Simulation summary

Task: estimate the DFT-r2SCAN result for orthorhombic Sr3Bi2Co2O9 (Imm2, orthorhombic).
Answer: volume per atom 14.9 Å3/atom

Q: What does DFT-r2SCAN give for orthorhombic RbBa2Nb3O10 (Amm2, orthorhombic)?
A: The volume per atom is 14.5 Å3/atom.

Task: estimate the DFT-r2SCAN result for orthorhombic Cs2CuO2 (Immm, orthorhombic).
Answer: volume per atom 26.2 Å3/atom
As measured, Cs2CuO2 (I4/mmm) has a volume of 23.03 Å³/atom (diffraction).

Task: estimate the r2SCAN+rVV10 result for orthorhombic PbLaO2Cl (Cmcm, orthorhombic).
Answer: volume per atom 19.7 Å3/atom

Task: estimate the DFT-r2SCAN result for K2MgCrF6 (P4/mmm).
Answer: volume per atom 13.6 Å3/atom

Task: estimate the r2SCAN+U result for triclinic Sr3YCrTc3O12 (P1, triclinic).
Answer: volume per atom 12.0 Å3/atom

Task: estimate the HSEsol result for orthorhombic TlAuSe2 (Pmmm, orthorhombic).
Answer: volume per atom 27.5 Å3/atom

Task: estimate the r2SCAN+U result for monoclinic Na2Co5I12 (P2/m, monoclinic).
Answer: volume per atom 34.6 Å3/atom

Task: estimate the r2SCAN+U result for triclinic Co8O(PO4)4Cl3 (P1, triclinic).
Answer: volume per atom 12.7 Å3/atom

Q: What does r2SCAN+rVV10 give for monoclinic Tl2Au2SnS4 (P2/c, monoclinic)?
A: The volume per atom is 25.2 Å3/atom.

Task: estimate the r2SCAN+rVV10 result for rhombohedral In2SnTe2 (R-3m, rhombohedral).
Answer: volume per atom 31.0 Å3/atom

Q: What does r2SCAN+rVV10 give for Eu2SbI (R-3m)?
A: The volume per atom is 36.1 Å3/atom.

Q: What does r2SCAN+rVV10 give for monoclinic Na2SrBi2O5 (C2, monoclinic)?
A: The volume per atom is 15.7 Å3/atom.

Task: estimate the r2SCAN+rVV10 result for orthorhombic SrLu2O2F4 (Aea2, orthorhombic).
Answer: volume per atom 13.8 Å3/atom

Task: estimate the DFT-r2SCAN result for orthorhombic KAg3O2 (Cmme, orthorhombic).
Answer: volume per atom 21.8 Å3/atom

Task: estimate the DFT-r2SCAN result for K2BeS2 (P21/c).
Answer: volume per atom 24.6 Å3/atom